DFT results

Formula & Space group & Method & Calculated energy band gap [eV] & measured \\
\hline
SiN₂O₇ & Pc, monoclinic & r2SCAN+rVV10 & 1.8 & - \\
monoclinic gadolinium oxyorthosilicate & - & HSE06 & 6.5 & band gap = 5.95 eV \\